Ti5C2N3 in R-3m, +1% biaxial strain in the (0001) plane
functional: MACE-MPA-0 (machine-learned potential)
average volume per atom: 10.0 Å³ per atom

MnFe in P4/mmm
functional: PBEsol
remark: doubtful
average volume per atom: 10.2 Å³ per atom

TaNbMoP3 in R3
functional: SevenNet-0 (machine-learned potential)
lowest ω_opt(Γ) (< 0 if imaginary): 86.85 cm⁻¹

LiPdCoF6 in P42nm
functional: r2SCAN
maximum atom-resolved spin moment: 2.860 Bohr magnetons

Sc2Y3B3N8 in Pm
functional: PBEsol
ρ: 3.933 g/cm^3
mean nearest-neighbour distance: 1.789 angstrom
lattice parameter along the a axis: 6.023 angstrom
unit cell dimension b: 3.727 angstrom
lattice parameter c: 9.427 angstrom
conventional-cell β: 91.01 degrees

HfZr3O8 in I-42m, +0.5% uniaxial strain along [001]
functional: PBE
lattice parameter along the a axis: 5.109 angstrom
lattice parameter c: 10.59 angstrom
ρ: 6.972 g/cm^3
mean nearest-neighbour distance: 2.070 angstrom
minimum first-shell distance around Hf: 2.061 angstrom
maximum first-shell bond length around hafnium: 2.061 angstrom

Pt8GeSi3 in P2/m, +0.5% biaxial strain in the (001) plane
functional: PBE
calculated electronic band gap: 0.00 eV

CdP2SnS6, 2D sheet
functional: HSE06
calculated electronic band gap: 2.59 eV

GaAl2AsSb2 in Imm2, at 3 GPa
functional: PBEsol
average volume per atom: 25.7 Å³ per atom

InF3 in Pm-3m
functional: LDA
average volume per atom: 17.4 Å³ per atom
expt.: InF3 (R-3c): volume 15.19 Å³/atom (diffraction)

ZrSi2 in I4/mmm
functional: PBE
electronic density of states near the Fermi level (within about 0.2 eV): 0.806 states/eV per atom
⟨vF⟩: 4.572 10⁵ m/s
energy relative to the Cmcm phase: 272.4 meV atom⁻¹

WSTe in R3m, at 2 GPa
functional: PBE+D3(BJ)
average volume per atom: 19.9 Å³ per atom

CO2 in P6222
functional: PBEsol
average volume per atom: 8.1 Å³ per atom
expt.: CO2 (Pa-3): volume 14.82 Å³/atom (150 K, diffraction)

Hg2ZnTe3 in C2, -1% biaxial strain in the (001) plane
functional: PBE
average electron effective mass: 0.23 m₀

Zn3CdS2SeTe in Cm, +1.5% biaxial strain in the (001) plane
functional: r2SCAN
total energy per atom referenced to zero strain: 3.296 meV atom⁻¹
⟨σ∥⟩ (tension positive): 1.544 GPa

SnCd3Se2Te2 in C2/m
functional: PBEsol
average volume per atom: 25.5 Å³ per atom

In4B2As3Sb3 in C2
functional: MACE-MPA-0 (machine-learned potential)
Debye temperature derived from elastic moduli: 205.8 K

Cd5STe4 in R3m
functional: LAK
calculated electronic band gap: 0.87 eV

Zr3TaTi4Si8 in Pmm2
functional: MACE-MPA-0 (machine-learned potential)
remark: without LO-TO splitting
ω_max(Γ): 369 cm⁻¹

Yb2RbTlS2Se2 in R3m, -1.2% biaxial strain in the (0001) plane
functional: r2SCAN
remark: doubtful
electronic density of states near the Fermi level (within about 0.2 eV): 1.493 states/eV per atom

IrRh2Al in P4/mmm, on the lattice of IrCo2Al
functional: PBEsol
mean nearest-neighbour distance: 2.485 angstrom
average distance from the Rh site to its 12 nearest neighbors: 2.561 angstrom

SnTe2 in Fd-3m
functional: PBEsol
electronic density of states near the Fermi level (within about 0.4 eV): 0.637 states/eV per atom

Y2Sc2GaN5 in R3m
functional: PBE
ρ: 5.438 g/cm^3
mean nearest-neighbour distance: 2.299 angstrom
lattice parameter along the a axis: 3.297 angstrom
lattice parameter c: 39.65 angstrom
average distance from the Ga site to its 6 nearest neighbors: 2.240 angstrom

SrBiO3 in P21/c, +4.5% biaxial strain in the (001) plane, other dimensions held
functional: PBEsol
remark: doubtful
harmonic average of the effective mass of holes over crystal directions: 1.023 m₀

SnSi5 in P3m1
functional: PBE
C44: 44.69 GPa

Zn3S2Te in P3m1, -1% biaxial strain in the (0001) plane
functional: PET-OMAD-S (machine-learned potential)
average volume per atom: 21.7 Å³ per atom

anti-CdCl2-type Cs2O
functional: LDA
remark: doubtful: it includes the strain energy of another functional's geometry
E_f: -1.29 eV atom⁻¹
expt.: formation enthalpy -82.1 kcal/mol (298 K)

berlinite (AlPO4), +1.6% biaxial strain in the (0001) plane, other dimensions held
functional: PBE0@PBE
calculated electronic band gap: 8.29 eV
expt.: unstrained AlPO4 (phase not stated): optical gap 8.1 eV

tetragonal rutile SnO2, -1.5% uniaxial strain along [001]
functional: SevenNet-0 (machine-learned potential)
remark: without LO-TO splitting
ω_max(Γ): 703 cm⁻¹
expt.: unstrained SnO2 (rutile (cassiterite), P42/mnm): highest zone-centre phonon 773 cm⁻¹ (Raman)

TaNbN2 in P4/mmm
functional: PBE
lattice parameter along the a axis: 3.128 angstrom
lattice parameter c: 4.412 angstrom
ρ: 11.61 g/cm^3
mean nearest-neighbour distance: 2.206 angstrom

cubic perovskite LiBaH3
functional: PBEsol
bulk modulus B0: 42 GPa

zinc-blende GaSb
functional: r2SCAN
bulk modulus B0: 52 GPa
expt.: bulk modulus 56 GPa (zincblende)